Calculations on As2CaCd2 [P-3m1, no. 164] with r2SCAN yield a formation energy per atom of -0.74 eV per atom.
With PBEsol, we obtain for Pb3Th [Pm-3m, no. 221] a logarithmic average frequency of the Eliashberg function α²F(ω) with spin-orbit effects of 6.9 meV, a λL (clean limit, with SOC) of 58 nm, a ξ_clean (incl. spin-orbit coupling) of 122 nm, a Fermi-surface variation of the superconducting energy gap Δ, spin-orbit interaction included of 24 % and a product λ⟨ω²⟩ of EPC constant and mean square phonon frequency (SOC included) of 51 meV².
Calculations on ClIrTe [C2/m, no. 12] with r²SCAN+rVV10 yield a density of 8.32 g/cm³ and a cohesive energy (E_coh) of 4.26 eV per atom.
With r2SCAN, we obtain for bismuth oxide fluoride [Pnma, no. 62] an average volume per atom of 14.6 Å3/atom. In experiments on BiOF (P4/nmm), the volume is 14.57 Å³/atom (diffraction).
Calculations on AuBr3Rb [C2/m, no. 12] with r²SCAN+rVV10 yield a density of 5.35 g/cm³, a decomposition energy ΔEd (compound minus competing phases) of -6 meV/atom and a cohesive energy (E_coh) of 2.78 eV per atom.
Calculations on CdCsIn2 [Cmcm, no. 63] with r²SCAN+rVV10 yield a formation energy per atom of -0.07 eV per atom.
With r2SCAN, we obtain for Os6RhIr [P-6m2] a density of 21.34 g/cm³, a decomposition energy ΔEd (compound minus competing phases) of 18 meV/atom, a cohesive energy (E_coh) of 7.65 eV per atom and a Fermi-level density of states of 0.65 per eV per atom.
With HSE06, we obtain for NaPb2S4Sb [Cm, no. 8] a calculated band-gap energy of 1.56 eV.
With r2SCAN, we obtain for calcium fluorosilicate [R3, no. 146] an average volume per atom of 12.8 Å3/atom.
With r2SCAN, we obtain for N3NbO2Ti2 [Cmcm, no. 63] (remark: without LO-TO splitting) a top zone-centre optical mode of 744 1/cm.
With phonons alone in PBEsol, at 300 K, we obtain for Zr2PN [P63/mmc] an electron mean free path at 300 K of 21.7 nm.
Calculations on BaNi2P2Yb [P-3m1, no. 164] with r2SCAN yield a formation energy per atom of -1.02 eV per atom.
Calculations on BaBr6Pt [F-43m, no. 216] with HSE06 yield a calculated band-gap energy of 1.82 eV.
With G0W0 with spin-orbit coupling, we obtain for CsLiO [Cmce, no. 64] a calculated band-gap energy of 4.34 eV.
Calculations on AlCl6In [C2, no. 5] with r²SCAN+rVV10 yield a formation energy per atom of -1.64 eV per atom.
With r²SCAN+rVV10, we obtain for La2PbS4 [Pnma, no. 62] a frequency of the lowest Γ-point optical mode of -19 1/cm and a max. Gamma-point phonon frequency (incl. LO/TO splitting) of 317 1/cm.